Q: What does HSE12 give for Pt3 Rh1 [Pm-3m]?
A: The wavenumber of the lowest-lying optical phonon at the Brillouin zone centre (negative if imaginary) is 131.9 cm⁻¹.

Q: What does PBEsol give for Ir1 Nb1 P1 [P-62m]?
A: The wavenumber of the lowest-lying optical phonon at the Brillouin zone centre (negative if imaginary) is 103.3 cm⁻¹.

Q: What does EAM (force field) give for Zr2Co2NiPd [C2/m]?
A: The wavenumber of the lowest-lying optical phonon at the Brillouin zone centre (negative if imaginary) is 73.09 cm⁻¹.

Task: estimate the r2SCAN result for In5AlN6 [P3m1].
Answer: wavenumber of the lowest-lying optical phonon at the Brillouin zone centre (negative if imaginary) 50.69 cm⁻¹, directionally averaged lattice thermal conductivity κL at room temperature 50.09 W/(m·K), κL perpendicular to c at room temperature 58.81 W/(m·K) and average κL at room temperature (isotopically pure) 50.42 W/(m·K)

Q: What does HSE06 give for K1 O3 Ti1 [C2/m]?
A: The wavenumber of the lowest-lying optical phonon at the Brillouin zone centre (negative if imaginary) is -59.47 cm⁻¹.

Task: estimate the PBEsol result for NaSrAs [F-43m].
Answer: wavenumber of the lowest-lying optical phonon at the Brillouin zone centre (negative if imaginary) 148.7 cm⁻¹, mean electronic dielectric constant ε∞ 6.550, directionally averaged lattice thermal conductivity κL at room temperature 3.217 W/(m·K), average κL at room temperature (isotopically pure) 3.221 W/(m·K), zero-frequency electronic refractive index (directional average) 2.559 and birefringence Δn (ne − no) 0.000

Task: estimate the PBEsol result for KCuO [I4/mmm] (+3% biaxial strain in the (001) plane).
Answer: wavenumber of the lowest-lying optical phonon at the Brillouin zone centre (negative if imaginary) 64.33 cm⁻¹

Q: What does r2SCAN give for Au1 Ca1 F5 [P-1] (-1% biaxial strain in the (001) plane)?
A: The wavenumber of the lowest-lying optical phonon at the Brillouin zone centre (negative if imaginary) is 43.95 cm⁻¹, the mean electronic dielectric constant ε∞ is 2.283 and the zero-frequency electronic refractive index (directional average) is 1.511.

Q: What does PBEsol give for Nb3WMo4 [P4/mmm]?
A: The wavenumber of the lowest-lying optical phonon at the Brillouin zone centre (negative if imaginary) is 64.76 cm⁻¹, the ρab (phonon-limited, 300 K) is 4.333 μΩ cm, the c-axis electron-phonon resistivity at room temperature is 5.849 μΩ cm, the electron-phonon mass enhancement parameter λ is 0.257 and the electronic mean free path ℓ at room temperature is 16.50 nm.

Q: What does PBEsol give for Ge4 Ir4 La1 Sr1 [Cmmm]?
A: The wavenumber of the lowest-lying optical phonon at the Brillouin zone centre (negative if imaginary) is 72.70 cm⁻¹.

Task: estimate the r2SCAN result for Ag3AlGa2O6 [C2/m] (+1% uniaxial strain along [001]).
Answer: wavenumber of the lowest-lying optical phonon at the Brillouin zone centre (negative if imaginary) 83.63 cm⁻¹, mean electronic dielectric constant ε∞ 5.486 and zero-frequency electronic refractive index (directional average) 2.342

Task: estimate the r2SCAN result for K2YO6I [Fm-3m] (+1% biaxial strain in the (001) plane).
Answer: wavenumber of the lowest-lying optical phonon at the Brillouin zone centre (negative if imaginary) 107.7 cm⁻¹

Task: estimate the PBEsol result for tantalum phosphide [I41md] (-2.4% uniaxial strain along [110], other dimensions held).
Answer: wavenumber of the lowest-lying optical phonon at the Brillouin zone centre (negative if imaginary) 147.0 cm⁻¹

Task: estimate the PET-OMat-S (machine-learned potential) result for Mg1 Mo1 Se4 [P2/c].
Answer: wavenumber of the lowest-lying optical phonon at the Brillouin zone centre (negative if imaginary) 31.43 cm⁻¹

Task: estimate the PBEsol result for Co1 Si1 Ta4 [I422].
Answer: wavenumber of the lowest-lying optical phonon at the Brillouin zone centre (negative if imaginary) 90.68 cm⁻¹, ρab (phonon-limited, 300 K) 70.37 μΩ cm, c-axis electron-phonon resistivity at room temperature 71.54 μΩ cm, electron-phonon mass enhancement parameter λ 0.589 and electronic mean free path ℓ at room temperature 2.142 nm
Experimentally, Co1 Si1 Ta4 (P4/mcc) has an electron–phonon coupling constant of 0.51 (polycrystal, by McMillan's formula, inverted McMillan equation from Tc and calorimetric Debye temperature).

Task: estimate the r2SCAN result for Ge2 N2 O1 [Cmc21].
Answer: wavenumber of the lowest-lying optical phonon at the Brillouin zone centre (negative if imaginary) 143.9 cm⁻¹, mean electronic dielectric constant ε∞ 3.834 and zero-frequency electronic refractive index (directional average) 1.958
When Ge2 N2 O1 (phase not stated) is measured, the refractive index is 1.8 (film, GeO2 layer nitrided by long ammonia anneal).